Crystal  Symmetry  System  Functional  Computed energy band gap [eV]  expt.
Hf2ZrTiO8  P-42m  +2.4% (001) biaxial strain  GW (G0W0@PBE)  5.1  -
alpha-aluminium arsenate  -  -  HSE03  5.4  -
HfZrTi2Mo2N6  Pm  +2% (001) biaxial strain  PBE  0.0  -
ordered GeS0.5Te0.5  P4/nmm  under 3 GPa  LDA  0.0  -
In2O3 (indium(III) oxide)  C2/m  -  MS2  1.0  In2O3 (Ia-3): band gap 2.8 eV (indirect)
Ce2CdSnO6  R3  -  r²SCANh  1.5  -
Mn2Au  Cmcm  -  WC  0.0  Mn2Au (tetragonal I4/mmm): band gap 0 eV (metallic, no gap)
Sn2Ge2SSe3  Pm  sheared by +1.8% between the [010] and [001] axes  GW (G0W0@PBE)  0.8  -
LaYSc2O6  R32  -  vdW-DF-C09  3.9  -
ZnSO4 (zinc sulphate)  F-43m  under 1.5 GPa  PBE  4.5  -
ordered Mg0.5Hg0.5Te5  C2/m  -  PBE  0.0  -
MgZn3P2S  P4/mmm  -  r2SCAN  0.0  -